Simulation summary

According to PBE+D3(BJ), orthorhombic AlOF (#59) has a K_0 of 71 GPa. At the DFT (PBE) level, monoclinic GeSi2N4 (#6) (+2% biaxial strain in the (001) plane, other dimensions held) (remark: doubtful) shows an elastic strain energy of 12.83 meV atom⁻¹. At the WC level, tetragonal Pd (#139) shows an average DOS within approximately ±0.2 eV of the Fermi level of 1.523 states/eV per atom and a ⟨v_F⟩ of 4.168 10⁵ m/s. At the DFT (PBEsol) level, monoclinic ordered LiTa0.5Nb0.5O3 (#12) (+2.4% uniaxial strain along [100], other dimensions held) shows an average nearest-neighbor distance of 1.978 Å, a smallest first-neighbour distance of niobium of 1.954 Å and a longest Nb–X distance (X = first-shell neighbor) of 2.044 Å. At the DFT-LDA level, trigonal V3S4Se2 (#164) (on the lattice of Sn3S4Se2) shows a calculated energy gap of 0.00 eV. According to r2SCAN meta-GGA, L12 Fe3Pd has an average DOS within approximately ±0.2 eV of the Fermi level of 0.973 states/eV per atom, a ⟨v_F⟩ of 3.146 10⁵ m/s, a spin polarization ratio near the Fermi energy of -74.73 % and a largest local spin magnetic moment μ_spin of 3.033 μ_B. At the DFT (PBE) level, rhombohedral BiFeO3 (R3c) shows a softest optical mode frequency at q = 0 (negative if unstable) of 80.55 cm-1. According to PBE0@PBE, monoclinic SnMgO2 (#11) has a calculated energy gap of 3.24 eV. According to PBE+D3(BJ), trigonal RhSe2 (#164) has a formation energy of -0.38 eV per atom. According to DFT (PBE), HgCo2O3 (Cm) has a volume per atom of 14.3 Å3/atom. According to r2SCAN+rVV10, hexagonal Pd2Si (#194) (on the lattice of Ni2Si) has an average DOS within approximately ±0.2 eV of the Fermi level of 0.300 states/eV per atom. At the PET-OMat-S (machine-learned potential) level, Ti2CN (P4/mmm) (+0.5% biaxial strain in the (100) plane) shows an elastic strain energy of 0.804 meV atom⁻¹ and a ⟨σ_∥⟩ (tension positive) of 2.617 GPa. According to DFT (PBE), orthorhombic Hf3Ni2Si3 (#63) (+1.2% biaxial strain in the (100) plane) has a calculated energy gap of 0.00 eV. According to DFT (PBE), rhombohedral ordered GeS0.5Se0.5 (#166) has a volume per atom of 21.3 Å3/atom. At the HSE06@PBE level, cubic SrHfO3 (-0.8% uniaxial strain along [110]) shows a calculated energy gap of 5.46 eV. Experiment gives unstrained SrHfO3 (cubic perovskite, Pm-3m) a band gap of 6.1 eV. According to PET-OMat-S (machine-learned potential), hexagonal Ti3Ni3SiGe2 (#189) (remark: without LO-TO splitting) has a maximum zone-center phonon frequency (no LO-TO splitting) of 365 cm-1. At the PBE0 level, rhombohedral CdPbSSe (#160) (on the lattice of MgPbSSe) shows a calculated minimum direct band gap of 2.215 eV. At the GFN1-xTB (tight binding) level, wurtzite CuI (-0.8% uniaxial strain along [0001]) shows a volume per atom of 29.6 Å3/atom. Experimentally, unstrained CuI (P63mc) has a volume of 28.51 Å³/atom (diffraction). According to DFT-LDA, an atomically thin sheet of MnBi2Se2Te2 has a hole effective mass (harmonic mean over directions) of 0.235 m₀ and a largest local spin magnetic moment μ_spin of 4.237 μ_B. At the DFT (PBE) level, orthorhombic Co4HfTaSi4 (#65) (on the lattice of Co4HfZrSi4) shows an average nearest-neighbor distance of 2.372 Å and a mean distance between the tantalum site and the 16 closest atoms of 2.965 Å. According to DFT (PBE), hexagonal Na3P (#194) (remark: without LO-TO splitting) has a maximum zone-center phonon frequency (no LO-TO splitting) of 237 cm-1. At the HSE03 level, tetragonal La2ScAlO6 (#123) (at 7.5 GPa) shows a calculated minimum direct band gap of 4.113 eV. At the DFT (PBEsol) level, Ba2Cu2CS (P-6m2) shows an average DOS within approximately ±0.2 eV of the Fermi level of 0.320 states/eV per atom. According to r2SCAN meta-GGA, orthorhombic Pb2SnSeTe2 (#44) (-0.8% biaxial strain in the (010) plane) has a longest Sn–X distance (X = first-shell neighbor) of 3.189 Å and an ε_⊥ (normal to the (010) plane) of 0.098 %. According to PET-OMat-S (machine-learned potential), hexagonal CoPd (#194) has a volume per atom of 13.4 Å3/atom. According to PET-OMAD-S (machine-learned potential), γ-TiH (#131) has a softest optical mode frequency at q = 0 (negative if unstable) of 197.5 cm-1. According to DFT (PBEsol), HfZrTi2O8 (Cmm2) (+0.5% uniaxial strain along [100]) has a volume per atom of 11.5 Å3/atom. According to r2SCAN meta-GGA, orthorhombic TaPt2Si3 (#26) has a volume per atom of 15.3 Å3/atom. According to DFT (PBEsol), rhombohedral SrMn4O8 (#166) has an average DOS within approximately ±0.4 eV of the Fermi level of 0.399 states/eV per atom, a spin polarization ratio near the Fermi energy of -99.36 % and a largest local spin magnetic moment μ_spin of 2.389 μ_B. According to PET-OMat-S (machine-learned potential), orthorhombic ordered PtGe0.5Si0.5 (#26) (-1% biaxial strain in the (001) plane) has a volume per atom of 16.0 Å3/atom. According to HSE06 hybrid DFT, orthorhombic ordered Sc0.5In0.25Ga0.25N (#65) has a calculated energy gap of 1.39 eV. According to DFT (PBEsol), rhombohedral ordered Sn0.5Ge0.5S (#166) has a density of 4.997 g/cm³, an average nearest-neighbor distance of 2.735 Å, a cell length a of 3.904 Å, a cell parameter along the c axis of 19.30 Å and a mean distance between the sulfur site and the 6 closest atoms of 2.771 Å.